Calculated properties

CsCuHfTe₂S (Cmcm, no. 63) by r2SCAN+rVV10 → density 6.48 g/cm³, energy above competing phases 32 meV/atom, cohesive energy 4.37 eV/atom
MgNi₃O₄ (Pm3̄m, no. 221) by r2SCAN+U fit to orders, Monte Carlo → Néel temperature by the fit to orders 337 K
tungsten(IV) oxydichloride (P4₂/mcm, no. 132) by r2SCAN+U → spin polarisation of a current along its best direction 0.0 %, largest altermagnetic splitting 0.00 eV, mean altermagnetic splitting 0.000 eV, lead of the best altermagnetic order over the best other 0.0 meV per magnetic atom
Ag3VO4 (I-42d) by r2SCAN → volume 14.0 Å³/atom; vs experiment: Ag3VO4 (C2/c): volume 14.55 Å³/atom (153 K, diffraction)